Relaxed structures from a DFT study of Cd on Ge's site in GeO2 (P3121)

They can include metastable forms and reference structures, such as a clean host or a free molecule. Learned potentials proposed many of the starting structures, and made any amorphous part.

A periodic cell (CdGe53O108, charge -1, atomic moments summing to 0.9 μB), relaxed in r2SCAN:
162
Lattice="7.4813 -4.3193 -11.3487 0 8.6387 -11.3487 7.4813 4.3193 11.3487" pbc="T T T"
O 5.785 4.775 -19.419
O 8.056 2.479 -17.371
Ge 6.353 2.382 -16.977
O 5.727 3.965 -16.543
O 6.096 1.337 -15.576
O 3.719 5.692 -15.631
O 8.667 5.661 -15.65
Ge 7.16 0.01 -15.122
Ge 9.696 4.332 -15.114
Ge 4.737 4.35 -15.131
O 6.22 7.293 -14.689
O 8.623 3.039 -14.598
O 11.185 7.291 -14.631
O 5.784 4.687 -13.75
O 8.165 0.407 -13.726
O 10.732 4.686 -13.724
Ge 6.426 6.255 -13.271
Ge 8.793 1.967 -13.205
Ge 11.4 6.236 -13.227
O 8.106 6.036 -12.781
O 3.116 6.056 -12.767
O 5.513 1.761 -12.732
O 5.644 6.953 -11.864
O 7.982 2.723 -11.829
O 10.582 6.936 -11.825
Ge 8.707 -1.775 -11.375
Ge 8.896 6.734 -11.364
Ge 3.934 6.887 -11.413
Ge 11.313 2.325 -11.306
Ge 6.306 2.499 -11.336
O 3.397 8.511 -11.106
O 8.13 -0.145 -10.94
O 5.651 4.068 -10.892
O 13.244 8.234 -10.857
O 8.285 8.308 -10.863
O 10.724 3.915 -10.829
O 8.235 -2.749 -10.025
O 13.572 5.553 -9.958
O 8.696 5.687 -9.956
O 3.688 5.854 -9.975
O 11.097 1.254 -9.915
O 6.11 1.478 -9.909
Ge 7.156 0.118 -9.487
Ge 9.715 4.346 -9.451
Ge 4.653 4.469 -9.485
Cd 2.082 8.683 -9.454
Ge 12.267 8.665 -9.455
Ge 7.281 8.665 -9.449
O 3.615 3.128 -8.983
O 6.238 7.334 -8.977
O 6.076 -1.161 -8.935
O 8.648 3.044 -8.949
O 0.791 7.13 -8.87
O 11.207 7.359 -8.935
O 8.185 0.426 -8.079
O 5.691 4.742 -8.079
O 10.718 4.721 -8.048
O 8.298 9.019 -8.046
O 3.431 8.815 -7.832
Ge 6.421 -2.288 -7.617
Ge 3.838 2.046 -7.602
Ge 8.828 1.974 -7.557
Ge 6.34 6.291 -7.558
Ge 11.364 6.28 -7.554
Ge 1.264 6.143 -7.53
O 8.097 -2.531 -7.129
O 10.494 1.711 -7.063
O 5.503 1.778 -7.097
O 2.972 5.945 -7.084
O 8.005 6.021 -7.051
O 13.026 6.018 -7.045
O 5.613 -1.66 -6.163
O 13.002 2.603 -6.167
O 2.992 2.669 -6.181
O 8.004 2.67 -6.157
O 5.485 6.948 -6.165
O 10.519 6.963 -6.159
O 10.618 -1.72 -6.126
Ge 3.938 -1.889 -5.681
Ge 8.925 -1.913 -5.691
Ge 1.323 2.385 -5.694
Ge 6.329 2.42 -5.675
Ge 11.334 2.38 -5.661
Ge 3.796 6.698 -5.718
Ge 8.847 6.723 -5.669
O 3.261 -0.343 -5.187
O 8.299 -0.339 -5.193
O 0.688 3.94 -5.169
O 5.673 3.965 -5.163
O 10.717 3.953 -5.173
O 3.215 8.262 -5.161
O 8.213 8.286 -5.172
O 1.15 1.303 -4.311
O 6.177 1.32 -4.304
O 11.144 1.305 -4.273
O 3.631 5.665 -4.282
O 8.671 5.669 -4.262
O 6.217 10.006 -4.231
Ge 2.217 0.003 -3.803
Ge 7.239 0.005 -3.822
Ge 12.208 -0.009 -3.78
Ge 4.644 4.323 -3.769
Ge 9.706 4.334 -3.777
Ge 7.236 8.656 -3.745
O 3.623 2.989 -3.256
O 8.663 3.006 -3.293
O 13.567 3.008 -3.327
O 6.17 7.341 -3.264
O 11.144 7.364 -3.288
O 8.667 11.632 -3.273
O 3.211 0.386 -2.399
O 8.206 0.382 -2.389
O 13.193 0.374 -2.364
O 5.678 4.695 -2.384
O 10.716 4.717 -2.38
O 8.285 9.002 -2.366
Ge 8.829 1.948 -1.888
Ge 13.811 1.958 -1.926
Ge 6.321 6.25 -1.884
Ge 11.327 6.295 -1.894
Ge 8.911 10.578 -1.871
Ge 3.771 1.95 -1.818
O 0.551 1.864 -1.528
O 5.462 1.714 -1.375
O 10.499 1.709 -1.391
O 2.98 6.008 -1.367
O 7.998 6.006 -1.402
O 5.592 10.323 -1.393
O 13.006 2.65 -0.511
O 2.94 2.718 -0.464
O 7.985 2.652 -0.51
O 5.497 6.902 -0.467
O 10.485 6.969 -0.496
O 8.077 11.217 -0.447
Ge 6.321 2.387 0.005
Ge 11.343 2.399 -0.001
Ge 8.816 6.714 -0.006
Ge 6.403 10.976 0.046
O 5.673 3.939 0.519
O 10.704 3.964 0.485
O 8.172 8.265 0.505
O 11.193 1.326 1.386
O 6.229 1.352 1.43
O 8.641 5.652 1.393
Ge 4.652 4.231 1.933
Ge 9.709 4.349 1.893
Ge 7.167 8.585 1.929
O 3.68 2.854 2.432
O 8.695 3.007 2.404
O 6.115 7.234 2.362
O 5.667 4.631 3.327
O 10.726 4.781 3.263
O 8.162 8.837 3.369
Ge 3.954 1.8 3.849
Ge 8.909 1.954 3.806
Ge 6.317 6.2 3.778
O 5.666 1.735 4.294
O 10.596 1.744 4.261
O 7.992 5.966 4.269
O 8.12 2.643 5.23
Ge 6.439 2.419 5.713
O 5.784 3.981 6.195

A periodic cell (CdGe53O108, charge +1, atomic moments summing to 0.8 μB), relaxed in r2SCAN:
162
Lattice="7.4813 -4.3193 -11.3487 0 8.6387 -11.3487 7.4813 4.3193 11.3487" pbc="T T T"
O 5.912 4.83 -19.563
O 8.119 2.511 -17.471
Ge 6.417 2.381 -17.023
O 5.831 3.959 -16.504
O 8.663 5.69 -15.698
O 3.759 5.653 -15.641
Ge 4.754 4.3 -15.151
Ge 9.694 4.338 -15.231
Ge 7.178 0.014 -15.095
O 8.61 3.065 -14.685
O 6.249 7.329 -14.746
O 10.732 4.708 -13.849
O 8.089 0.501 -13.667
O 5.709 4.728 -13.691
Ge 6.525 6.288 -13.372
Ge 11.331 6.277 -13.334
Ge 8.744 2.071 -13.229
O 5.45 1.755 -12.776
O 3.084 5.645 -12.777
O 8.172 6.057 -12.826
O 10.392 1.778 -12.714
O 7.862 2.923 -11.928
O 5.578 6.791 -11.938
O 10.604 6.97 -11.87
Ge 4.332 5.619 -11.571
Ge 6.228 2.542 -11.424
Ge 11.313 2.464 -11.372
Ge 8.923 6.774 -11.38
Ge 8.749 -1.698 -11.309
O 8.105 -0.068 -10.951
O 10.679 4.039 -10.911
O 5.312 4.072 -10.905
O 8.215 8.319 -10.93
O 13.416 8.152 -10.772
O 13.478 5.397 -10.081
O 11.155 1.411 -9.965
O 8.697 5.749 -9.961
O 8.416 -2.615 -9.885
O 6.127 1.641 -9.92
O 3.695 5.715 -9.92
Cd 0.877 8.301 -9.81
Ge 7.142 0.23 -9.499
Ge 9.732 4.406 -9.473
Ge 7.258 8.677 -9.481
Ge 12.276 8.665 -9.496
O 3.261 8.864 -9.455
Ge 4.57 4.365 -9.168
O 6.044 -1.044 -8.966
O 8.672 3.095 -8.981
O 0.82 6.362 -9.03
O 6.232 7.325 -8.995
O 11.213 7.381 -8.95
O 3.567 3.01 -8.787
O 8.17 0.504 -8.091
O 10.761 4.739 -8.076
O 3.241 9.011 -8.118
O 8.278 8.99 -8.071
O 5.857 4.694 -8.049
Ge 6.398 -2.193 -7.67
Ge 8.854 2.039 -7.575
Ge 6.437 6.311 -7.57
Ge 11.405 6.293 -7.574
Ge 3.804 1.856 -7.441
Ge 1.353 5.862 -7.424
O 8.053 -2.488 -7.146
O 5.513 1.717 -7.061
O 10.516 1.744 -7.092
O 3.095 5.87 -7.098
O 8.095 6.053 -7.066
O 13.102 6.116 -7.142
O 10.578 -1.734 -6.174
O 5.575 -1.642 -6.203
O 8.008 2.738 -6.186
O 13.049 2.732 -6.231
O 5.527 6.977 -6.216
O 10.6 6.966 -6.151
O 3.004 2.517 -6.029
Ge 3.918 -1.902 -5.677
Ge 8.879 -1.862 -5.728
Ge 6.349 2.446 -5.682
Ge 11.397 2.436 -5.725
Ge 3.872 6.667 -5.7
Ge 8.924 6.736 -5.659
Ge 1.315 2.283 -5.564
O 3.177 8.238 -5.307
O 8.305 -0.274 -5.228
O 5.646 3.983 -5.193
O 10.717 3.984 -5.223
O 8.282 8.299 -5.167
O 3.291 -0.365 -5.085
O 0.814 3.888 -5.032
O 6.195 1.382 -4.28
O 11.215 1.378 -4.321
O 13.599 5.616 -4.322
O 8.692 5.674 -4.269
O 6.171 9.944 -4.315
O 3.669 5.689 -4.25
Ge 12.23 0.041 -3.805
Ge 7.269 0.069 -3.842
Ge 4.667 4.318 -3.759
Ge 9.694 4.298 -3.826
Ge 7.198 8.611 -3.805
Ge 2.265 -0.054 -3.672
O 6.181 7.244 -3.372
O 11.133 -1.26 -3.343
O 3.62 2.996 -3.263
O 8.643 2.976 -3.339
O 13.6 3.008 -3.292
O 11.137 7.34 -3.304
O 8.807 11.49 -3.194
O 8.214 0.384 -2.387
O 13.216 0.377 -2.373
O 5.688 4.679 -2.363
O 10.676 4.664 -2.398
O 8.118 8.916 -2.32
O 3.185 0.391 -2.229
Ge 8.836 1.962 -1.902
Ge 13.852 1.951 -1.9
Ge 11.242 6.247 -1.918
Ge 6.331 6.256 -1.91
Ge 3.781 2.002 -1.807
Ge 8.894 10.404 -1.816
O 5.54 10.358 -1.54
O 10.517 1.74 -1.438
O 0.569 1.844 -1.413
O 5.462 1.744 -1.339
O 7.981 6.034 -1.341
O 5.477 7.027 -0.578
O 13.03 2.616 -0.482
O 8.013 2.67 -0.516
O 10.466 6.945 -0.498
O 8.027 11.148 -0.451
O 2.971 2.769 -0.444
Ge 6.347 2.446 0.014
Ge 11.347 2.413 -0.035
Ge 6.299 10.838 -0.041
Ge 8.796 6.737 0.061
O 5.765 4.031 0.506
O 10.733 3.97 0.498
O 8.356 8.346 0.603
O 11.185 1.281 1.312
O 6.213 1.378 1.418
O 8.675 5.651 1.449
Ge 9.705 4.305 1.896
Ge 4.731 4.417 1.884
Ge 7.327 8.762 2.007
O 6.305 7.295 2.298
O 8.694 2.947 2.364
O 3.694 3.065 2.355
O 10.709 4.633 3.318
O 5.691 4.756 3.318
O 8.155 8.572 3.619
Ge 3.941 2.028 3.737
Ge 6.423 6.311 3.744
Ge 8.9 1.92 3.789
O 5.6 1.737 4.232
O 10.582 1.714 4.269
O 7.997 5.853 4.407
O 8.092 2.599 5.206
Ge 6.406 2.399 5.666
O 5.78 3.961 6.168
O 8.619 5.518 7.173

A periodic cell (CdGe53O108, charge +3, atomic moments summing to 0.8 μB), relaxed in r2SCAN:
162
Lattice="7.4813 -4.3193 -11.3487 0 8.6387 -11.3487 7.4813 4.3193 11.3487" pbc="T T T"
O 7.949 2.446 -17.475
Ge 6.249 2.403 -16.96
O 5.726 3.995 -16.503
O 8.598 5.644 -15.599
O 3.702 5.74 -15.631
O 6.243 1.34 -15.516
Ge 7.237 -0.017 -15.116
Ge 9.663 4.332 -15.128
Ge 4.695 4.393 -15.102
O 8.694 2.898 -14.669
O 11.175 7.23 -14.628
O 6.139 7.384 -14.597
O 10.662 4.63 -13.708
O 5.747 4.721 -13.733
O 8.343 0.277 -13.639
Ge 8.909 2.034 -13.166
Ge 11.367 6.178 -13.218
Ge 6.332 6.298 -13.21
O 3.021 5.863 -12.875
O 5.548 1.706 -12.773
O 8.018 6.048 -12.758
Ge 8.817 -1.058 -12.248
O 7.996 2.653 -11.825
O 5.463 6.92 -11.809
O 10.562 6.893 -11.825
Ge 3.729 6.654 -11.463
Ge 8.883 6.687 -11.367
Ge 6.307 2.413 -11.347
O 2.962 8.17 -11.106
O 5.732 3.993 -10.877
O 8.327 8.289 -10.872
O 8.384 -0.188 -10.826
O 10.688 3.894 -10.836
O 13.268 8.222 -10.839
O 6.14 1.311 -9.975
O 3.586 5.648 -10.003
O 8.65 5.657 -9.952
O 11.135 1.245 -9.876
O 13.759 5.668 -9.811
Ge 7.242 0.039 -9.478
Ge 4.668 4.366 -9.517
Ge 9.67 4.314 -9.447
Ge 12.256 8.629 -9.447
Ge 7.408 8.655 -9.436
O 1.44 7.63 -9.212
O 6.312 -1.399 -9.084
O 3.725 2.962 -9.03
O 8.638 2.977 -8.959
O 11.203 7.308 -8.961
O 6.158 7.494 -8.96
O 1.522 8.541 -8.436
O 8.22 0.374 -8.053
O 10.688 4.678 -8.056
O 5.647 4.786 -8.109
O 13.282 9.019 -8.052
O 8.349 9.015 -8.013
O 3.412 8.901 -7.911
Ge 6.379 -2.341 -7.583
Ge 8.868 1.936 -7.55
Ge 3.936 1.954 -7.608
Ge 11.306 6.245 -7.559
Ge 6.307 6.326 -7.611
O 8.05 -2.52 -7.053
O 10.542 1.68 -7.061
O 7.975 6.061 -7.132
O 5.576 1.74 -7.029
O 12.946 5.942 -6.969
O 2.972 5.749 -6.796
Ge 1.296 5.319 -6.641
O 3.015 2.714 -6.278
O 5.57 -1.584 -6.208
O 5.467 7.036 -6.226
O 10.477 6.969 -6.183
O 10.484 -1.596 -6.066
O 8.081 2.634 -6.136
O 13.03 2.611 -6.135
Ge 3.909 -1.851 -5.687
Ge 1.43 2.25 -5.725
Ge 8.802 6.718 -5.712
Ge 8.793 -1.865 -5.599
Ge 11.344 2.378 -5.649
Ge 6.408 2.451 -5.641
Ge 3.873 6.716 -5.593
O 3.195 -0.307 -5.209
O 0.857 4.005 -5.249
O 10.763 3.967 -5.183
O 5.814 4.061 -5.213
O 3.153 8.271 -5.199
O 8.131 8.266 -5.222
O 8.202 -0.292 -5.113
O 8.638 5.648 -4.316
O 11.178 1.313 -4.243
O 1.26 1.42 -4.2
O 6.187 1.445 -4.196
O 6.155 9.955 -4.222
O 3.765 5.728 -4.13
Ge 12.18 -0.06 -3.788
Ge 2.239 -0.013 -3.754
Ge 4.839 4.375 -3.779
Ge 9.715 4.354 -3.814
Ge 7.165 8.579 -3.782
Ge 7.189 0.076 -3.714
O 13.741 2.931 -3.381
O 3.804 2.982 -3.441
O 8.712 2.989 -3.332
O 6.145 7.237 -3.273
O 11.184 7.325 -3.329
O 8.628 11.668 -3.261
O 13.204 0.307 -2.377
O 3.306 0.394 -2.417
O 10.719 4.711 -2.404
O 8.2 8.94 -2.41
O 8.208 0.416 -2.313
O 5.773 4.635 -2.305
Ge 3.952 1.968 -2.011
Ge 13.776 1.884 -1.927
Ge 8.935 1.965 -1.92
Ge 11.349 6.277 -1.914
Ge 8.819 10.508 -1.925
Ge 6.384 6.231 -1.837
O 10.584 1.698 -1.388
O 0.52 1.823 -1.441
O 8.057 5.997 -1.37
O 3.026 5.915 -1.28
O 5.532 10.204 -1.331
O 5.483 1.632 -1.211
O 3.027 2.867 -0.765
O 13.03 2.697 -0.565
O 8.12 2.737 -0.538
O 10.552 6.97 -0.499
O 8.031 11.143 -0.485
O 5.54 6.911 -0.441
Ge 11.383 2.411 0.017
Ge 6.481 2.498 -0.029
Ge 8.892 6.703 0.017
Ge 6.371 10.945 0.038
Ge 3.891 6.652 0.099
O 5.738 3.975 0.54
O 10.764 3.978 0.507
O 8.21 8.249 0.516
Cd 4.302 0.58 1.384
O 11.244 1.345 1.412
O 6.358 1.379 1.384
O 8.711 5.665 1.436
Ge 9.754 4.333 1.91
Ge 7.209 8.551 1.927
Ge 4.707 4.244 1.952
O 3.793 2.77 2.387
O 8.705 3 2.393
O 6.137 7.231 2.397
O 10.761 4.696 3.322
O 8.293 8.727 3.329
O 5.676 4.605 3.374
Ge 8.922 1.974 3.816
Ge 6.309 6.185 3.812
Ge 3.841 1.911 3.988
O 5.551 1.703 4.341
O 10.601 1.75 4.262
O 7.981 5.896 4.318
O 8.077 2.627 5.221
Ge 6.416 2.368 5.735
O 5.761 3.938 6.193

A periodic cell (CdGe23O48, charge -2), relaxed in r2SCAN with forces of up to 0.15 eV/Å left:
72
Lattice="-4.9875 -8.6387 0 -9.9751 0 0 0 0 -11.3487" pbc="T T T"
Ge -3.756 -6.097 -11.301
Ge -10.961 -2.144 -11.221
O -6.571 -0.048 -11.171
O -4.344 -4.438 -11.009
O -9.263 -4.79 -10.781
O -1.574 -0.528 -10.838
O -8.605 -7.362 -10.003
O -11.389 -3.307 -9.954
O -6.28 -2.683 -10.044
O -4.244 -7.001 -9.93
Ge -5.317 -4.075 -9.577
Cd -7.936 -0.012 -9.465
Ge -2.556 -0.012 -9.478
Ge -10.311 -4.588 -9.358
O -6.4 -5.356 -8.988
O -9.234 -1.666 -9.027
O -3.62 -1.301 -8.957
O -11.268 -5.987 -8.898
O -6.569 -8.136 -8.11
O -4.278 -3.865 -8.15
O -9.348 -4.219 -7.92
O -11.557 -8.62 -7.75
Ge -5.987 -6.521 -7.718
Ge -8.756 -2.558 -7.645
Ge -3.594 -2.361 -7.558
Ge -11.033 -7.012 -7.438
O -4.335 -6.779 -7.159
O -7.04 -2.727 -7.171
O -9.303 -7.032 -7.042
O -1.969 -2.702 -6.98
O -6.82 -5.969 -6.234
O -4.501 -1.646 -6.229
O -11.816 -6.107 -6.093
O -9.388 -1.876 -6.11
Ge -6.23 -1.819 -5.899
Ge -13.524 -6.21 -5.687
Ge -8.477 -6.242 -5.715
Ge -11.05 -2.05 -5.599
O -4.123 -4.61 -5.224
O -1.654 -0.441 -5.178
O -6.804 -0.327 -5.166
O -9.199 -4.745 -5.134
O -6.287 -2.897 -4.45
O -13.873 -7.305 -4.329
O -8.638 -7.283 -4.287
O -11.249 -3.106 -4.199
Ge -5.217 -4.164 -3.899
Ge -12.831 -8.628 -3.792
Ge -7.635 -8.63 -3.793
Ge -10.198 -4.445 -3.708
O -6.266 -5.504 -3.402
O -8.872 -1.321 -3.258
O -3.637 -1.345 -3.294
O -11.273 -5.709 -3.158
O -4.213 -3.882 -2.472
O -11.791 -8.285 -2.421
O -6.635 -8.172 -2.417
O -9.1 -4.017 -2.383
Ge -6.054 -6.562 -2.005
Ge -8.518 -2.423 -1.908
Ge -3.478 -2.399 -1.874
Ge -11.203 -6.786 -1.717
O -4.389 -6.738 -1.502
O -6.81 -2.537 -1.506
O -9.479 -6.979 -1.379
O -1.821 -2.69 -1.361
O -6.946 -5.928 -0.611
O -4.305 -1.621 -0.539
O -12.013 -5.92 -0.417
O -9.312 -1.876 -0.432
Ge -6.037 -1.646 -0.143
Ge -8.57 -6.284 -0.039

A periodic cell (CdGe53O108, charge -2), relaxed in r2SCAN with forces of up to 0.29 eV/Å left:
162
Lattice="7.4813 -4.3193 -11.3487 0 8.6387 -11.3487 7.4813 4.3193 11.3487" pbc="T T T"
O 5.804 4.739 -19.423
O 8.069 2.458 -17.438
Ge 6.379 2.366 -17.005
O 5.745 3.945 -16.561
O 3.734 5.667 -15.654
O 6.125 1.325 -15.597
O 8.695 5.649 -15.612
Ge 7.176 -0.01 -15.139
Ge 4.762 4.335 -15.146
Ge 9.721 4.315 -15.083
O 6.245 7.246 -14.691
O 8.645 3.017 -14.588
O 11.224 7.265 -14.603
O 8.193 0.377 -13.754
O 5.816 4.651 -13.769
O 10.758 4.661 -13.692
Ge 6.449 6.217 -13.264
Ge 8.82 1.925 -13.211
Ge 11.454 6.203 -13.206
O 3.169 6.025 -12.804
O 8.134 5.991 -12.784
O 5.529 1.712 -12.734
O 5.674 6.908 -11.858
O 8.008 2.682 -11.836
O 10.619 6.892 -11.807
Ge 8.93 6.678 -11.365
Ge 3.942 6.898 -11.427
Ge 8.749 -1.812 -11.328
Ge 6.336 2.439 -11.336
O 3.402 8.483 -11.119
O 8.135 -0.154 -10.99
O 5.679 4.01 -10.91
O 13.295 8.174 -10.851
O 8.325 8.251 -10.858
O 10.762 3.829 -10.806
O 13.534 5.456 -9.991
O 8.728 5.62 -9.965
O 3.701 5.796 -10.024
O 8.27 -2.665 -9.924
O 11.089 1.15 -9.918
O 6.138 1.423 -9.91
Ge 7.181 0.045 -9.516
Ge 4.66 4.424 -9.523
Cd 2.026 8.614 -9.454
Ge 7.293 8.601 -9.464
Ge 12.305 8.616 -9.466
Ge 9.74 4.28 -9.449
O 3.628 3.074 -9.02
O 0.766 6.943 -9.01
O 6.262 7.263 -9.001
O 6.059 -1.185 -8.932
O 8.664 2.987 -8.947
O 11.218 7.329 -8.943
O 8.19 0.361 -8.087
O 5.693 4.684 -8.105
O 8.295 8.972 -8.051
O 10.732 4.68 -8.043
O 3.402 8.71 -7.774
Ge 6.448 -2.321 -7.633
Ge 8.817 1.91 -7.557
Ge 3.832 2.006 -7.63
Ge 1.244 6.081 -7.611
Ge 6.324 6.236 -7.571
Ge 11.365 6.25 -7.561
O 8.096 -2.588 -7.084
O 5.485 1.717 -7.1
O 2.946 5.886 -7.114
O 13.024 5.991 -7.052
O 10.482 1.659 -7.045
O 7.989 5.969 -7.048
O 5.614 -1.689 -6.188
O 2.976 2.635 -6.217
O 7.985 2.625 -6.172
O 12.997 2.558 -6.177
O 5.466 6.901 -6.19
O 10.504 6.934 -6.177
O 10.634 -1.753 -6.124
Ge 3.755 6.714 -5.785
Ge 3.942 -1.916 -5.71
Ge 8.95 -1.949 -5.675
Ge 11.334 2.335 -5.657
Ge 1.308 2.355 -5.73
Ge 6.309 2.372 -5.686
Ge 8.834 6.692 -5.683
O 3.262 -0.367 -5.226
O 8.324 -0.367 -5.188
O 0.689 3.909 -5.189
O 5.647 3.919 -5.193
O 10.723 3.916 -5.177
O 8.193 8.252 -5.188
O 3.248 8.259 -5.119
O 6.177 1.273 -4.313
O 11.165 1.273 -4.256
O 8.679 5.644 -4.268
O 3.62 5.659 -4.341
O 6.246 10.004 -4.218
Ge 2.224 -0.014 -3.836
Ge 7.249 -0.034 -3.828
Ge 12.241 -0.036 -3.769
Ge 4.61 4.312 -3.809
Ge 9.719 4.313 -3.781
Ge 7.251 8.643 -3.74
O 3.609 2.987 -3.262
O 8.681 2.979 -3.296
O 13.595 2.989 -3.319
O 11.179 7.338 -3.304
O 8.697 11.6 -3.301
O 6.17 7.348 -3.242
O 3.229 0.38 -2.456
O 8.206 0.357 -2.391
O 13.234 0.36 -2.364
O 5.684 4.674 -2.443
O 10.735 4.7 -2.394
O 8.34 8.97 -2.392
Ge 8.842 1.918 -1.893
Ge 13.864 1.94 -1.918
Ge 6.327 6.212 -1.902
Ge 11.35 6.277 -1.904
Ge 8.967 10.551 -1.897
Ge 3.77 1.93 -1.83
O 0.593 1.832 -1.499
O 5.474 1.7 -1.41
O 10.513 1.672 -1.402
O 3.008 5.964 -1.378
O 8.009 5.969 -1.429
O 5.645 10.292 -1.384
O 7.99 2.617 -0.519
O 13.029 2.625 -0.516
O 2.969 2.713 -0.469
O 5.519 6.808 -0.454
O 10.486 6.944 -0.518
O 8.119 11.179 -0.479
Ge 6.324 2.333 -0.008
Ge 11.368 2.356 -0.014
Ge 8.818 6.675 -0.025
Ge 3.853 6.556 0.057
Ge 6.47 10.915 0.072
O 5.688 3.877 0.539
O 10.715 3.916 0.469
O 8.157 8.211 0.505
O 6.249 1.285 1.405
O 11.226 1.273 1.365
O 8.641 5.596 1.36
Ge 4.642 4.125 1.947
Ge 9.709 4.298 1.869
Ge 7.157 8.526 1.938
O 6.092 7.171 2.344
O 3.697 2.744 2.447
O 8.703 2.948 2.375
O 10.71 4.739 3.244
O 5.649 4.57 3.337
O 8.124 8.739 3.403
Ge 8.902 1.911 3.791
Ge 6.298 6.144 3.763
Ge 3.932 1.667 3.871
O 10.59 1.703 4.245
O 7.976 5.912 4.246
O 5.661 1.675 4.302
O 8.114 2.622 5.202
Ge 6.434 2.387 5.697
O 5.799 3.955 6.192
O 8.617 5.588 7

A periodic cell (CdGe23O48, charge -2), relaxed in r2SCAN with forces of up to 0.18 eV/Å left:
72
Lattice="-4.9875 -8.6387 0 -9.9751 0 0 0 0 -11.3487" pbc="T T T"
O -11.59 -8.546 -11.277
Ge -3.861 -6.012 -11.263
Ge -11.028 -2.1 -11.21
O -4.411 -4.337 -10.987
O -9.345 -4.784 -10.811
O -1.62 -0.475 -10.841
O -6.324 -2.519 -10.047
O -8.611 -7.296 -9.946
O -4.348 -6.934 -9.895
O -11.393 -3.229 -9.896
Ge -5.379 -3.927 -9.556
Ge -7.534 -8.582 -9.442
Cd -12.922 -8.502 -9.445
Ge -10.339 -4.556 -9.36
O -6.432 -5.241 -8.985
O -9.249 -1.484 -8.913
O -3.563 -1.266 -8.91
O -11.309 -5.924 -8.842
O -6.557 -8.044 -8.093
O -4.326 -3.776 -8.138
O -9.305 -4.168 -7.982
O -11.511 -8.569 -7.789
Ge -5.96 -6.424 -7.746
Ge -8.743 -2.512 -7.64
Ge -3.567 -2.321 -7.509
Ge -11.017 -6.968 -7.4
O -4.314 -6.705 -7.169
O -7.01 -2.696 -7.216
O -9.284 -6.975 -7.041
O -1.978 -2.772 -6.916
O -6.8 -5.9 -6.24
O -4.502 -1.596 -6.201
O -11.812 -6.124 -6.024
O -9.358 -2.037 -6.026
Ge -6.231 -1.824 -5.9
Ge -13.531 -6.215 -5.654
Ge -8.437 -6.241 -5.693
Ge -11.019 -2.198 -5.516
O -4.121 -4.614 -5.179
O -6.899 -0.352 -5.209
O -1.578 -0.559 -5.133
O -9.245 -4.828 -5.031
O -6.303 -2.9 -4.454
O -8.58 -7.353 -4.321
O -13.925 -7.335 -4.328
O -11.297 -3.255 -4.131
Ge -5.255 -4.179 -3.889
Ge -2.607 -0.056 -3.801
Ge -7.921 -0.05 -3.812
Ge -10.275 -4.616 -3.599
O -6.308 -5.526 -3.417
O -8.968 -1.379 -3.278
O -3.634 -1.387 -3.314
O -11.324 -5.872 -3.006
O -11.873 -8.413 -2.429
O -6.635 -8.201 -2.404
O -4.309 -3.882 -2.425
O -9.16 -4.08 -2.313
Ge -6.111 -6.569 -2.005
Ge -8.615 -2.459 -1.908
Ge -3.541 -2.403 -1.868
Ge -11.312 -7 -1.519
O -4.456 -6.698 -1.459
O -6.902 -2.526 -1.487
O -9.547 -7.069 -1.309
O -1.9 -2.698 -1.314
O -7.024 -5.913 -0.639
O -4.383 -1.55 -0.586
O -12.107 -5.925 -0.351
O -9.374 -1.865 -0.426
Ge -6.11 -1.561 -0.206
Ge -8.632 -6.284 -0.035
